Compound  Symmetry  System  Theory  Remark  Result  lab value
C6H8B2O4  P-1, No. 2  +1.2% (010) biaxial strain  rVV10  -  volume 8.9 Å3/atom  unstrained C6H8B2O4 (P-1): volume 9.30 Å³/atom (293 K, diffraction)
Hf2Zr2O  P4/mmm, No. 123  -  DFT-r2SCAN  -  average DOS within approximately ±0.2 eV of the Fermi level 0.681 states/eV per atom; G_VRH 79.07 GPa; VRH Young's modulus 199.5 GPa; single-crystal elastic constant C11 219.4 GPa; single-crystal elastic constant C12 92.02 GPa; single-crystal elastic constant C13 104.6 GPa  -
InPt5Pd2  I4/mmm  -  DFT-HSE06  -  average DOS within approximately ±0.2 eV of the Fermi level 0.693 states/eV per atom  -
ZrNbAl6  Amm2, No. 38  -  DFT-HSE06  -  calculated band gap 0.00 eV  -
ordered In0.5Ga0.5Bi  I-42d, No. 122  +2.4% (001) biaxial strain  PET-OMAD-S (machine-learned potential)  -  strain energy 5.244 meV/atom; mean in-plane stress σ∥ (positive = tensile) 0.947 GPa  -
Sr2CuO2Cl2  I4/mmm  +1% uniaxial strain along [110]  SCAN+rVV10  -  average DOS within approximately ±0.2 eV of the Fermi level 0.122 states/eV per atom  -
Cr2AsTe6  P-31m, No. 162  at the lattice parameters of Cr2SbTe6  DFT (LDA)  -  net magnetization 0.48 μ_B/atom  -
Mn2RuPd6  Fmmm  -  DFT-r2SCAN  doubtful  average DOS within approximately ±0.2 eV of the Fermi level 0.807 states/eV per atom; spin polarization around the Fermi energy 34.56 %; maximum local spin moment 3.897 Bohr magnetons  -
LaSm3N4  Pm-3m, No. 221  uniaxial strain ∥ [110]: -2.4%  DFT-r2SCAN  -  volume 16.5 Å3/atom  -
La2TaNbO8  C2, No. 5  +1.6% (100) biaxial strain, out-of-plane dimension fixed  DFT-PBEsol  doubtful  reciprocal of the direction-averaged inverse hole effective mass 1.923 m_e  -
V2WO8  Cmm2, No. 35  -  AM05  -  calculated band gap 0.82 eV  -
C6H28N6S6Sn2  P-1  -  mBEEF  doubtful: it includes the strain energy of another functional's geometry  formation energy -0.27 eV/atom  -
ZrNb2N  P4/nmm  -  DFT-PBEsol  -  a 3.277 angstrom; c-axis lattice parameter 11.17 angstrom; ρ 8.059 g/cc; average nearest-neighbor distance 2.302 angstrom  -
Au2GaAl2  Cmc21  -  v2-sregTM  doubtful  average DOS within approximately ±0.2 eV of the Fermi level 0.310 states/eV per atom  -
C4H16Cl4FeN2  P21/c, No. 14  -  HISS  -  calculated band gap 5.18 eV  -
PbMgAsO4F  C2/c, No. 15  at the lattice parameters of CaMgAsO4F  B3LYP  -  calculated band gap 5.11 eV  -